Simulation summary

Formula; Space group; Case; Theory; Remark; Heat of formation [eV per atom]; observed
ZnCd5S2Se4; R3; -; DFT-r2SCAN; -; -0.78; -
ScAl2In3N6; C2/m; -; vdW-DF2; doubtful: it includes the strain energy of another functional's geometry; -0.49; -
Si5CGe4; R3m; -; MACE-MPA-0 (machine-learned potential); -; 0.23; -
TaW2ZrSe5S3; Pm; -; DFT (LDA); doubtful: it includes the strain energy of another functional's geometry; -0.88; -
Ta2PdS6; C2/m; ultrathin sheet, 1 layer; PET-OMat-S (machine-learned potential); doubtful: it includes the strain energy of another functional's geometry; -0.86; -
MnFeCo; P3m1; -; SevenNet-0 (machine-learned potential); -; -0.06; -
IrPd; P4/mmm; -; MACE-MPA-0 (machine-learned potential); -; 0.20; -
BiSbSeTe2; R3m; ultrathin sheet, 1 layer; PBE+D3(BJ); -; -0.16; -
IrNiSi2; Pmm2; -; DFT-PBEsol; -; -0.59; -
BeZnO2; P3m1; -; optB86b-vdW; doubtful: it includes the strain energy of another functional's geometry; -2.13; -
HfWMo2SeTe7; Pm; -; rev-vdW-DF2; -; -0.34; -
ZrTiSi2; P21/m; -; DFT-r2SCAN; doubtful: it includes the strain energy of another functional's geometry; -0.86; -
ordered PtS1.4Se0.6; P3m1; -; DFT-PBE; doubtful: it includes the strain energy of another functional's geometry; -0.39; -
YAg2Au2In; Imm2; -; DFT-PBE; doubtful: it includes the strain energy of another functional's geometry; -0.34; -
YLuS3; R32; -; DFT-PBEsol; doubtful: it includes the strain energy of another functional's geometry; -2.08; -
Li2GeTeO6; R3; -; PBEsol+D3(BJ); doubtful: it includes the strain energy of another functional's geometry; -1.77; -
PtNi2Al3; Cmmm; -; DFT-PBEsol; -; -0.75; -
2H-TaS2; P63/mmc; -; PBE+D3(BJ); -; -1.18; formation enthalpy -354 kJ/mol (powder, Kubaschewski's thermochemical tables)
Pt2Rh; P-3m1; -; PET-OMat-S (machine-learned potential); -; -0.01; -
Ti2CoCu; P2_1/m; -; PET-OMat-S (machine-learned potential); -; -0.17; -
Cs2SiF6; Fm-3m; -; SevenNet-l3i5 (machine-learned potential); -; -3.20; formation enthalpy -2801 kJ/mol (298 K)
ScSnGeSbSeS4; P3m1; -; rVV10; -; -0.80; -
ordered In1.5Al0.5O3; R3; -; PW91; doubtful: it includes the strain energy of another functional's geometry; -1.90; -
Al8N2As4SbP; Fmm2; -; MACE-MPA-0 (machine-learned potential); -; -0.46; -